Computed values

compound; symmetry; case; functional; remark; result; experiment
ZrSSe; P3m1; -; PET-MAD-S 1.6+D3(BJ) (machine-learned potential); -; B0 35 GPa; -
Ga6As4BiSb; P-4m2; 1 + 1 superlattice; MACE-MPA-0 (machine-learned potential); -; B0 51 GPa; -
rhombohedral MgZnSnSiO6; R3; 1 + 1 superlattice; DFT (PBEsol); -; electron band mass 0.30 m₀; -
diamond cubic Si; Fd-3m; -; PET-OMat-S (machine-learned potential); -; volume per atom 20.4 Å³/atom; volume 20.02 Å³/atom (diffraction)
M'-type YTaO4; -; -; DFT (PBEsol); doubtful; electron band mass 1.68 m₀; -
hexagonal KSnP (potassium tin phosphide); P63mc; -; DFT (PBEsol); -; E_f -0.37 eV per atom; -
tetragonal SrLaPd4Ge4 (strontium lanthanum palladium germanide); P4/mmm; 1 + 1 superlattice; DFT (PBEsol); -; electronic density of states near the Fermi level (within about 0.4 eV) 0.592 states/eV per atom; -
trigonal ZnHg2STe2; P3m1; -; DFT (PBE); -; volume per atom 31.0 Å³/atom; -